Simulation summary

r²SCAN+D4+SOC predicts that tetragonal intermetallic Cd5Cu (space group P4/mmm) (cell parameters taken from Au5Cu) has a DOS near E_F (about ±0.2 eV) of 0.281 states/eV per atom. DFT-HSE06 gives tetragonal intermetallic NiSn4 (space group I4/mmm) (+2.4% equibiaxial strain in (001), other strain components zero) a DOS near E_F (about ±0.2 eV) of 0.432 states/eV per atom, an elastic strain energy of 13.65 meV atom⁻¹ and a mean in-plane stress (negative in compression) of 3.598 GPa. TM predicts that CrB-type TaB (biaxially strained by -0.8% in the (001) plane) has a DOS near E_F (about ±0.2 eV) of 0.203 states/eV per atom, an average v_F of 6.648 10⁵ m/s, an elastic strain energy of 2.887 meV atom⁻¹ and a mean in-plane stress (negative in compression) of -5.291 GPa. DFT (LDA) predicts that tetragonal calcium cobalt manganese germanide CaCoMnGe2 (space group I-4m2) (biaxially strained by +1.5% in the (001) plane) has a DOS near E_F (about ±0.2 eV) of 0.717 states/eV per atom, a spin polarisation in the vicinity of the Fermi level of -42.67 % and a largest atomic spin magnetic moment of 2.142 Bohr magnetons. TM gives delta-AuSn (+1% uniaxial strain parallel to [1-100]) a DOS near E_F (about ±0.2 eV) of 0.336 states/eV per atom, an average v_F of 11.32 10⁵ m/s, an elastic strain energy of -0.782 meV atom⁻¹ and a uniaxial stress (tension positive) of 0.110 GPa. r²SCAN+rVV10 predicts that tetragonal intermetallic Zr4NiCo (space group I422) has a DOS near E_F (about ±0.2 eV) of 1.118 states/eV per atom. HISS+SOC predicts that rhombohedral intermetallic LuAgZn2 (space group R-3m) (cell parameters taken from LaAgZn2) has a DOS near E_F (about ±0.2 eV) of 0.619 states/eV per atom and an average v_F of 6.448 10⁵ m/s. WC gives cubic intermetallic ScCuIn (space group F-43m) a DOS near E_F (about ±0.2 eV) of 1.159 states/eV per atom and an average v_F of 2.735 10⁵ m/s. GAM gives rhombohedral intermetallic CaCu3 (space group R-3m) (remark: doubtful: it relaxed to a cell whose proportions differ from the given one's by over 8%) a DOS near E_F (about ±0.2 eV) of 0.396 states/eV per atom and an average v_F of 8.019 10⁵ m/s. MS-B86bl predicts that C49 ZrSi2 has a DOS near E_F (about ±0.2 eV) of 0.233 states/eV per atom. DFT-r2SCAN predicts that tetragonal copper tin antimonide Cu5SnSb (space group P4/mmm) has a DOS near E_F (about ±0.2 eV) of 0.264 states/eV per atom. DFT-PBEsol gives rhombohedral intermetallic Sr2OsGa (space group R3m) a DOS near E_F (about ±0.2 eV) of 0.776 states/eV per atom, an isotropic shear modulus μ (Hill approximation) of 10.39 GPa, a Hill-averaged Young's modulus of 27.71 GPa, an elastic stiffness c11 of 86.38 GPa, an elastic stiffness c12 of 47.42 GPa and an elastic stiffness c13 of 8.48 GPa. DFT-PBEsol gives tetragonal LaMo2Si2C (space group P4/mmm) (ε = +2.4% along [110], all other strain components zero) a DOS near E_F (about ±0.2 eV) of 0.472 states/eV per atom, an elastic strain energy of 9.230 meV atom⁻¹ and a uniaxial stress (tension positive) of 7.427 GPa. AM05 predicts that hexagonal calcium gold silicide CaAuSi2 (space group P63/mmc) has a DOS near E_F (about ±0.2 eV) of 0.328 states/eV per atom. WC gives TaWRu4Rh2 (space group P4/mmm) a DOS near E_F (about ±0.2 eV) of 0.843 states/eV per atom. r²SCAN+SOC gives C15 NbCo2 (space group Fd-3m) (+3% uniaxial strain along [111]) a DOS near E_F (about ±0.2 eV) of 1.504 states/eV per atom, an elastic strain energy of 11.59 meV atom⁻¹ and a uniaxial stress (tension positive) of 9.593 GPa. WC gives Ti2GaN (space group P63/mmc) a DOS near E_F (about ±0.2 eV) of 0.412 states/eV per atom. PBEsol+D3(BJ) predicts that orthorhombic magnesium zinc germanide MgZn2Ge3 (space group Cmmm) has a DOS near E_F (about ±0.2 eV) of 0.360 states/eV per atom. DFT (LDA) gives rhombohedral intermetallic NiAl4 (space group R-3m) a DOS near E_F (about ±0.2 eV) of 0.370 states/eV per atom. PBEsol+SOC predicts that GdSnC (space group P4/nmm) (on the lattice of GdSnO) has a DOS near E_F (about ±0.2 eV) of 0.656 states/eV per atom, a largest atomic spin magnetic moment of 6.655 Bohr magnetons and a largest single-atom μ_orb (magnitude) of 0.016 Bohr magnetons. BEEF-vdW gives cubic intermetallic IrLiIn2 (space group Fm-3m) a DOS near E_F (about ±0.2 eV) of 0.385 states/eV per atom and an average v_F of 8.649 10⁵ m/s. v2-sregTM predicts that tetragonal intermetallic TaNb2Mo5 (space group I4/mmm) (cell parameters taken from TaW2Mo5) has a DOS near E_F (about ±0.2 eV) of 0.500 states/eV per atom. SOGGA gives Rb2PdF5 (space group P4/mmm) (at 7.5 GPa) a DOS near E_F (about ±0.2 eV) of 0.062 states/eV per atom. DFT-PBEsol predicts that Si3CSn2 (space group Imm2) (+0.75% biaxial strain in the (100) plane) has a DOS near E_F (about ±0.2 eV) of 0.201 states/eV per atom, an elastic strain energy of 0.545 meV atom⁻¹ and a mean in-plane stress (negative in compression) of 0.679 GPa. DFT-PBEsol predicts that orthorhombic intermetallic Ca2NiAuIn4 (space group Amm2) has a DOS near E_F (about ±0.2 eV) of 0.398 states/eV per atom. r²SCAN+SOC gives MoPt2-type WPt2 (-2.25% uniaxial strain parallel to [100]) a DOS near E_F (about ±0.2 eV) of 0.520 states/eV per atom, an average v_F of 5.729 10⁵ m/s and a uniaxial stress (tension positive) of -10.38 GPa. DFT-HSE06 predicts that fct FePt has a DOS near E_F (about ±0.2 eV) of 0.422 states/eV per atom, a spin polarisation in the vicinity of the Fermi level of -47.60 % and a largest atomic spin magnetic moment of 3.533 Bohr magnetons. Experimentally, FePt (P4/mmm) has an ordered moment of 2.8 μB (for Fe, by neutron diffraction, on a bulk sample). r²SCAN+D3(BJ) predicts that rhombohedral indium telluride In3Te4 (space group R-3m) (biaxially strained by +1% in the (0001) plane) has a DOS near E_F (about ±0.2 eV) of 0.205 states/eV per atom, an elastic strain energy of 1.624 meV atom⁻¹ and a mean in-plane stress (negative in compression) of 0.778 GPa. DFT-r2SCAN predicts that YNiSiN (space group P4/nmm) has a DOS near E_F (about ±0.2 eV) of 0.363 states/eV per atom. mTASK predicts that MoP (space group P-6m2) (+3% biaxial strain in the (11-20) plane, other dimensions held) has a DOS near E_F (about ±0.2 eV) of 0.368 states/eV per atom and an average v_F of 6.520 10⁵ m/s. BEEF-vdW predicts that rhombohedral intermetallic Ta2PtGa3 (space group R-3m) (cell parameters taken from Ta2PtCu3) has a DOS near E_F (about ±0.2 eV) of 0.345 states/eV per atom. DFT-r2SCAN gives orthorhombic titanium oxide Ti2O (space group Pnnm) (cell parameters taken from Zr2O) a DOS near E_F (about ±0.2 eV) of 0.592 states/eV per atom, a Drude ħω_p (rms average over x, y and z) of 2.659 eV and a direction-averaged ρλ of 21.11 10⁻¹⁶ Ω m².